DFT results

ScGa2AlN4 (P3m1), neutral Al monovacancy (VAl), cell size N_atoms = 32 by HSE06 hybrid DFT (remark: doubtful) → calculated widest band gap in the vicinity of the Fermi level 1.224 eV, calculated HOMO-LUMO gap 0.576 eV, total spin magnetic moment of the cell 3 μ_B
Au2InGa2 (P63/mmc), (0001) face, 13.2 Å slab by r2SCAN meta-GGA (remark: doubtful: it includes the strain energy of another functional's geometry) → surface energy per unit area 0.75 J m⁻²
4H-SiC (P63mc), (10-10) surface, 5.3 Å film, hydrogen-capped by PBE+D3(BJ) → ionisation energy 5.11 eV
ordered Si1.5Ge0.5C (Pmm2), neutral Si monovacancy (VSi) (site 2 of 4), cell size N_atoms = 24 by WC → DOS within ~0.4 eV of EF 0.185 states/eV per atom
CsPbIBr2 (P4/mmm) by DFT (PBE) (remark: doubtful: the cell and its end members may not have kept one structure) → alloy formation enthalpy from the Pm-3m parent compounds CsPbBr3 and CsPbI3 3.803 meV atom⁻¹
CrSi (P63/mmc) by SevenNet-0 (machine-learned potential) → mean atomic volume 17.6 Å³/atom; vs experiment: CrSi (P213): volume = 12.33 Å³/atom (diffraction)
Hf2TiS3Se3 (Cm), free-standing 2D crystal, 2-layer stack by r²SCAN+D3(BJ) → ionisation energy 5.95 eV
Mg5Zn2O7 (C2/m) by DFT (PBEsol) → formation energy -2.37 eV/atom
WGeSi (P4/mmm) by DFT (PBE) (remark: doubtful: it includes the strain energy of another functional's geometry) → formation energy -0.09 eV/atom
ordered Sc0.5In0.5N (P4/mmm), (1 1 0) face, 4.6 Å slab by PET-MAD-S 1.6 (machine-learned potential) → surface energy per unit area 1.08 J m⁻²
Hf4S4Te3Se (P1) by r²SCAN+D3(BJ) → alloy formation enthalpy from the C2/m parent compounds HfSSe and HfSTe 4.627 meV atom⁻¹
CrNb2CN2 (Imm2) by DFT-LDA (remark: doubtful: it includes the strain energy of another functional's geometry) → formation energy -1.04 eV/atom
ScBS3 (I-4m2), Ge replacing B (GeB), 1 out of 5 by DFT (PBEsol) → DOS within ~0.4 eV of EF 0.109 states/eV per atom
CsRbScInF6 (F-43m) by SevenNet-0 (machine-learned potential) → formation energy -3.05 eV/atom
MgScAlO4 (R3m), (11-20) face, 8.1 Å slab by DFT-LDA → calculated minimum direct band gap 3.643 eV
ordered GaTe0.5Se0.5 (R3m), Cl replacing Se (ClSe), ε_biaxial = -1%, strain plane (0001) in the ordered-cell basis, Cl doping level 14.3% by PBE+D3(BJ) → calculated widest band gap in the vicinity of the Fermi level 0.466 eV, calculated HOMO-LUMO gap 0.000 eV; vs experiment: GaTe0.5Se0.5 (alloy, monoclinic, C2/m): band gap = 1.8 eV (nanostructure, photoluminescence)
6H-ZnS, neutral S monovacancy (VS) (site 2 of 3), supercell size: 36 atoms, chemical potential limit: Zn-rich by PW91 (remark: doubtful: it includes the strain energy of another functional's geometry) → energy of formation 2.12 eV
LiPd2Tl (I4/mmm), Pb replacing Tl (PbTl), 1 out of 8 by MACE-MPA-0 (machine-learned potential) → substitution energy -0.13 eV
BaSrO2 (P4/mmm), (110) surface, 8.0 Å film by DFT (PBE) (remark: doubtful: it includes the strain energy of another functional's geometry) → surface energy per unit area 0.33 J m⁻²
Si4GeC3 (P-43m) by rSCAN → alloy formation enthalpy from the F-43m parent compounds SiGe and SiC 433.2 meV atom⁻¹
bcc Fe (Im-3m), (0 0 1) face, 18.4 Å slab by MEAM (force field) → surface energy per unit area 2.51 J m⁻²; vs experiment: Fe (δ, Im-3m): mean surface energy = 1.91 J/m² (at melting point, in argon, zero creep)
ordered InP0.8As0.2 (Imm2), (1 0 0) face, 4.2 Å slab by DFT (PBEsol) → CBM depth below vacuum 3.45 eV
WMoC (R3m), (11-20) face, 7.5 Å slab by DFT (PBE) → surface energy per unit area 3.25 J m⁻²
PdNiSi (P3m1), (11-20) face, 5.9 Å slab by DFT-LDA (remark: doubtful: it includes the strain energy of another functional's geometry) → surface energy per unit area 2.04 J m⁻²
CuAu-ordered InGaP2 (P-4m2) by DFT (PBEsol) → mean atomic volume 22.7 Å³/atom
Zr3CN2 (P-1), O replacing N (ON) (site 1 of 3), 1 out of 8 by DFT (PBEsol) → a-axis lattice constant 3.249 Å, cell length b 5.631 Å, c 8.581 Å, mean dopant–neighbour distance over the 6 closest atoms 2.347 Å, atomic volume change ΔΩ/Ω0 0.024 %
Au (Fm-3m), (3 1 1) face, 11.1 Å slab by r²SCAN+D4 (remark: doubtful: it includes the strain energy of another functional's geometry) → surface energy per unit area 1.29 J m⁻²; vs experiment: Au (Fm-3m): mean surface energy = 1.41 J/m² (at melting point, in vacuum, zero creep)
GaPN2O (Cm) by DFT (PBEsol) → mean atomic volume 11.8 Å³/atom
B20 MnSi (P213), (0 0 1) face, 6.8 Å slab by DFT (PBEsol) → DOS within ~0.2 eV of EF 0.619 states/eV per atom, spin polarization ratio near the Fermi energy -33.68 %, highest spin moment of any atom 2.768 μ_B
ordered NiGe0.5Si0.5 (P21/m) by SevenNet-l3i5 (machine-learned potential) (remark: without LO-TO splitting) → maximum zone-center phonon frequency (no LO-TO splitting) 359 cm⁻¹
TiNbO4 (F222) by DFT (PBEsol) → a-axis lattice constant 5.518 Å, cell length b 5.519 Å, c 9.559 Å, calculated density 4.673 g/cm3, avg. NN distance rNN 1.987 Å, average distance between Ti and its 6 nearest neighbours 1.994 Å
BN, neutral N monovacancy (VN) in a sheet, cell size N_atoms = 32 by RPBE → calculated widest band gap in the vicinity of the Fermi level 2.726 eV, calculated HOMO-LUMO gap 0.514 eV